DFT results

formula, symmetry, method, result, measured
NiTeO4, Pnc2, r²SCAN+U, "calculated smallest direct band-gap energy Eg,dir 1.66 eV", -
MgZrI4, P3m1, HSE06, "calculated smallest direct band-gap energy Eg,dir 1.34 eV", -
OsSi2P4, Cmc21, r2SCAN, "calculated smallest direct band-gap energy Eg,dir 1.33 eV", -
K2AgBSe4, P-1, HSE06, "calculated smallest direct band-gap energy Eg,dir 2.19 eV", -
LiAl2SbO6, R3, HSE06, "calculated smallest direct band-gap energy Eg,dir 5.11 eV", -
simmonsite Na2LiAlF6, -, PBE0, "calculated smallest direct band-gap energy Eg,dir 10.55 eV; density 3.05 g/cm³; E_hull (compound itself excluded from the hull) 12 meV atom⁻¹", -
cubic CaZrO3, Pm-3m, HSE06, "calculated smallest direct band-gap energy Eg,dir 5.33 eV", -
rhombohedral perovskite lanthanum cobaltate, -, r²SCANh, "calculated smallest direct band-gap energy Eg,dir 1.91 eV; density 7.48 g/cm³", "band gap = 0.6 eV (rhombohedral distorted perovskite), density = 7280 kg/m³ (298 K, theoretical density from lattice constants)"